- SeTaTe (#160): optB86b-vdW volume per atom 24.4 A^3/atom
- B2 AuY (#221): GGA-PBE volume per atom 23.4 A^3/atom; vs lab value: volume = 22.54 Å³/atom (diffraction)
- AlB2 (P6/mmm): r²SCAN volume per atom 8.4 A^3/atom
- Cs2F2HK (#139): r2SCAN+rVV10 volume per atom 25.0 A^3/atom
- AlHLiP (#156): r2SCAN+rVV10 volume per atom 15.7 A^3/atom
- HfPbPd (#99): r2SCAN+rVV10 volume per atom 21.6 A^3/atom
- Al5Hf2 (#63): r²SCAN volume per atom 17.1 A^3/atom
- SrCaZn2F8 (I-4): r2SCAN+rVV10 volume per atom 13.3 A^3/atom
- BaS3Sb (#14): r2SCAN+rVV10 volume per atom 27.2 A^3/atom
- NiRhSb2Te2 (P-1): GGA-PBEsol volume per atom 22.1 A^3/atom
- Nb2O4BrCl (Pmn21): r²SCAN volume per atom 17.3 A^3/atom
- AsInO6Ti (#2): r²SCAN volume per atom 12.7 A^3/atom
- PtZn2Zr (#225): r²SCAN volume per atom 15.6 A^3/atom
- cadmium gallate (CdGa2O4) (#62): r²SCAN volume per atom 10.2 A^3/atom
- N2RaTh (#166): r²SCAN volume per atom 20.7 A^3/atom
- SrMgGeO4 (Pnma): r²SCAN volume per atom 14.0 A^3/atom